Calculated properties

1. Sn$_5$CdS$_6$ in Pm, biaxially strained by +1.5% in the (010) plane, cell otherwise fixed: r2SCAN hole conductivity effective mass (directional harmonic mean) 0.409 m0
2. ordered RbCaAs$_{0.5}$Sb$_{0.5}$ in P4mm, ε$_{biax}$ = +1% in the (001) plane: GW (G0W0 from PBE) calculated E$_g$ (direct) 2.290 eV
3. Co$_2$W in P$\bar{3}$m1, with the lattice vectors of WMo$_2$: LDA density of states within about 0.2 eV of the Fermi energy 1.633 states/eV per atom, spin polarisation near the Fermi level -38.45 %, highest spin magnetic moment among all atomic sites 0.950 Bohr magnetons
4. PdAgCo$_2$ in P2/m: PET-OMat-S (machine-learned potential) min. optical phonon freq. at Γ (imag. as negative) -36.35 cm⁻¹
5. Pd$_3$Co$_2$Si$_{10}$ in I4/mmm: vdW-DF V/N 15.8 Å^3/atom
6. PdIrSi$_2$ in Pmn2$_1$: PBE ΔH$_f$ -0.64 eV/atom
7. Ga$_2$IrMn in P4/mmm, [100] axis strained uniaxially by +1%: PBEsol total magnetic moment per atom 0.58 μ_B/atom
8. NiPtSi in P6$_3$/mmc, P = 10 GPa: WC calculated E$_{gap}$ 0.00 eV [experimental value: NiPtSi (P-62m) at ambient pressure: band gap = 0 eV (metallic, no gap)]
9. AlB2-type niobium diboride in P6/mmm: SevenNet-0 (machine-learned potential) V/N 9.4 Å^3/atom
10. SnCa$_3$Se$_4$ in Pmmm: MACE-MPA-0 (machine-learned potential) ΔH$_f$ -1.62 eV/atom
11. monoclinic Cr$_3$Se$_4$, [010] axis strained uniaxially by +0.8%: PBE calculated E$_{gap}$ 0.00 eV
12. WZr$_4$Si$_5$ in R$\bar{3}$m: r2SCAN a-axis lattice constant 3.771 Å, c lattice constant 45.78 Å, volumetric mass density 6.089 g/cc, mean nearest-neighbour distance 2.642 Å, d$_{min}$(Si–first shell) 2.512 Å, first-shell Si bond distance (max.) 2.702 Å
13. Mg3NH3 in Pm-3m: LDA (remark: without LO-TO splitting) maximum zone-center phonon frequency (no LO-TO splitting) 1042 cm⁻¹
14. brookite titania: PBEsol0 calculated E$_{gap}$ 4.50 eV [experimental value: band gap = 3.2 eV (brookite, direct)]
15. CuSbBr$_4$ in P2/m, P = 2 GPa: LDA a-axis lattice constant 6.038 Å, b lattice parameter 3.799 Å, c lattice constant 6.542 Å, volumetric mass density 5.595 g/cc, mean nearest-neighbour distance 2.575 Å, d$_{min}$(Cu–first shell) 2.516 Å
16. Ni$_2$H in R$\bar{3}$m: BLYP density of states within about 0.2 eV of the Fermi energy 1.146 states/eV per atom, Fermi velocity averaged over the Fermi surface 2.146 10⁵ m/s, spin polarisation near the Fermi level -49.62 %, highest spin magnetic moment among all atomic sites 0.189 Bohr magnetons
17. Sc$_2$Se$_2$Te, isolated sheet, isotropic in-plane strain of +2.4%: LDA electron effective mass 0.85 m0
18. Al$_2$LuLaO$_6$ in R32: SevenNet-0 (machine-learned potential) ΔH$_f$ -3.32 eV/atom
19. ordered Ta$_{2.5}$Nb$_{2.5}$Ge$_3$ in Cm: PBEsol d$_{min}$(Ge–first shell) 2.542 Å, first-shell Ge bond distance (max.) 2.994 Å
20. ordered Sn$_{0.5}$Ge$_{0.5}$S$_{0.5}$Se$_{0.5}$, isolated sheet, uniaxial strain of +2% parallel to the shortest primitive vector, no Poisson relaxation: PET-OMat-S (machine-learned potential) total energy per atom referenced to zero strain 1.963 meV atom⁻¹, uniaxial stress (tension positive) 1.398 N/m
21. lithium zinc thiophosphate in I$\bar{4}$: BLYP hole conductivity effective mass (directional harmonic mean) 0.968 m0
22. AlBN$_2$ in P3m1, ε$_{biax}$ = +2% in the (0001) plane: PBEsol (remark: without LO-TO splitting) maximum zone-center phonon frequency (no LO-TO splitting) 1016 cm⁻¹
23. Cd5ZnTe6 in C2/m: PBE V/N 29.2 Å^3/atom
24. CdSnSeTe in Pm: r2SCAN+rVV10 V/N 27.6 Å^3/atom